formula & symmetry & case & functional & remark & result & measured \\
\hline
Ta2Si & I4/mcm & - & r²SCAN & - & volume 16.0 Å^3/atom & - \\
HfMo3N4 & P-6m2 & - & PET-MAD-S 1.6 (machine-learned potential) & - & incompressibility 268 GPa & - \\
GaScIn2N4 & I-4m2 & - & MACE-MPA-0 (machine-learned potential) & - & volume 11.9 Å^3/atom & - \\
hexagonal ReB2 & P63/mmc & - & r²SCAN & - & volume 9.1 Å^3/atom & volume 9.08 Å³/atom (diffraction) \\
Li3AgBr4 & Pm-3m & - & PET-OMAD-S (machine-learned potential) & - & volume 21.2 Å^3/atom & - \\
D022 VAl3 & - & (001)-plane biaxial strain: +3% & LAK & doubtful & electronic density of states near the Fermi level (within about 0.2 eV) 0.166 states/eV per atom & - \\
YGa2 & P6/mmm & (0001)-plane biaxial strain: +1.2% & GGA-PBEsol & - & out-of-plane strain normal to (0001) -1.172 % & - \\
LaAl2Ge2 & P-3m1 & +2% [0001] uniaxial strain, lateral dimensions fixed & AM05 & - & electronic density of states near the Fermi level (within about 0.2 eV) 0.370 states/eV per atom; strain energy 3.472 meV atom⁻¹; axial stress under uniaxial loading (tensile positive) 2.315 GPa & - \\
2H-AgInO2 & - & - & PET-OMAD-S (machine-learned potential) & - & G_Hill 30.21 GPa; Hill Young's modulus EH 83.64 GPa; elastic modulus C11 167.8 GPa; elastic modulus C12 71.51 GPa; elastic modulus C13 86.68 GPa; elastic modulus C33 305.2 GPa & - \\
NaInSe2 & R-3m & - & HSE06@PBE & - & calculated energy band gap 1.80 eV & - \\
zinc-blende AlP & F-43m & - & GGA-PBEsol & - & average lattice thermal conductivity at 300 K 87.14 W/m·K; direction-averaged lattice contribution to the thermal conductivity at 300 K with every element isotopically pure 87.14 W/m·K & thermal conductivity 92 W/(m K) (cubic) \\
alpha-quartz SiO2 & P3121 & +3.6% uniaxial strain along [0001], other dimensions held & HSE06@PBE & - & calculated min. direct gap 7.846 eV & unstrained SiO2 (P42/mnm): optical gap 8.75 eV (single crystal, 290 K, optical absorption threshold) \\
Ga2AlBN4 & P-42m & - & PET-OMat-S+D3(BJ) (machine-learned potential) & - & elastic modulus C44 183.7 GPa; isotropic Poisson ratio (VRH) 0.234; theoretical Vickers hardness (Hv, empirical model) 21.33 GPa; longitudinal wave velocity of the polycrystalline aggregate 9.001 km/s; shear sound speed (polycrystalline) 5.303 km/s; θD from elastic constants 822.1 K & - \\
Ti & P6/mmm & -0.5% biaxial strain in the (0001) plane & PET-OMat-S (machine-learned potential) & - & volume 17.0 Å^3/atom & unstrained Ti (P63/mmc): volume 17.64 Å³/atom (diffraction) \\
cubic BAs & F-43m & at p = 5 GPa & PBE+D3 & - & volume 13.3 Å^3/atom & BAs (F-43m) at ambient pressure: volume 13.63 Å³/atom (diffraction) \\
Zn2TeSe & P-4m2 & - & PET-OMAD-S (machine-learned potential) & - & incompressibility 55 GPa & - \\
β-brass (CuZn) & - & - & GGA-PBEsol & - & elastic modulus C44 98.64 GPa; intraband plasma frequency ωp (isotropic average) 9.762 eV; orientation-averaged ρλ product 6.994 10⁻¹⁶ Ω m²; isotropic Poisson ratio (VRH) 0.375 & C44 82.4 GPa (single crystal), Poisson's ratio 0.356 (298 K, adiabatic, Hill average of single-crystal elastic constants, ultrasonic) \\
La2PTe & P4/mmm & - & DFT-LDA & doubtful & electronic density of states near the Fermi level (within about 0.4 eV) 0.406 states/eV per atom & - \\
Ti3Ta3Al2 & R32 & - & r²SCAN & - & incompressibility 147 GPa & - \\
AlSb & - & uniaxial [111] strain of +2.25% & GW (G0W0 from LDA) & - & calculated energy band gap 1.48 eV & unstrained AlSb (F-43m): band gap 1.6 eV (300 K) \\
Ta3Nb & Fm-3m & - & PET-OMAD-S (machine-learned potential) & - & ΔHf 0.00 eV/atom & - \\
Ga4PAsSb2 & I-42m & - & DFT-LDA & doubtful: it includes the strain energy of another functional's geometry & ΔHf -0.20 eV/atom & - \\
AuGa2 & Fm-3m & same cell size and shape as PtGa2 & RPBE & - & electronic density of states near the Fermi level (within about 0.2 eV) 0.301 states/eV per atom; average Fermi velocity 11.23 10⁵ m/s; G_Hill 16.65 GPa; Hill Young's modulus EH 47.47 GPa; elastic modulus C11 118.9 GPa; elastic modulus C12 99.07 GPa & - \\
ZrPtGe & F-43m & - & SevenNet-l3i5 (machine-learned potential) & - & volume 20.0 Å^3/atom & ZrPtGe (Pnma): volume 16.91 Å³/atom (295 K, diffraction) \\
AgCuGe2 & P-3m1 & - & GGA-PBEsol & - & orientation-averaged ρλ product 8.961 10⁻¹⁶ Ω m²; ρλ perpendicular to the c-axis 7.812 10⁻¹⁶ Ω m²; ρ0 × λ (∥ c) 12.69 10⁻¹⁶ Ω m²; isotropic Poisson ratio (VRH) 0.365; longitudinal wave velocity of the polycrystalline aggregate 4.114 km/s; shear sound speed (polycrystalline) 1.896 km/s & - \\
delta-AuSn & - & (11-20)-plane biaxial strain: +1.6% & GGA-PBEsol & - & lattice parameter a 4.365 Å; c 5.623 Å; volumetric mass density 11.52 g/cm^3; nearest-neighbor distance averaged over all atoms 2.837 Å; shortest Au–X distance (X in the first shell) 2.811 Å; longest Au bond length in the first coordination shell 2.872 Å & unstrained AuSn (NiAs type, P63/mmc): a = 4.32 Å, density 11.6 g/cm³ \\
L21 NbRu2Al & - & - & DFT-LDA & - & ΔHf -0.62 eV/atom & - \\
zinc-blende SiGe & F-43m & -2.4% (001) biaxial strain, out-of-plane dimension fixed & GGA-PBE & without LO-TO splitting & highest optical phonon frequency at Γ 420 cm-1 & Si0.5Ge0.5 (diamond-type random alloy, Fd-3m): highest zone-centre phonon 490 cm⁻¹ (film, 300 K, Raman scattering) \\
OsO2 & P42/mnm & - & vdW-DF-C09 & - & ΔHf -1.16 eV/atom & formation enthalpy -294.55 kJ/mol, or -1.0176 eV/atom (298 K) \\
NaNGeO & R3m & - & GGA-PBEsol & - & lowest zone-center optical phonon frequency (negative if imaginary) 50.19 cm-1 & - \\
antiperovskite K3BrO & - & - & HSE06@PBE & - & calculated min. direct gap 2.437 eV & - \\
MoW3 & Fm-3m & - & GGA-PBE & doubtful: it includes the strain energy of another functional's geometry & ΔH_mix from the Im-3m end members Mo and W -4.284 meV atom⁻¹ & - \\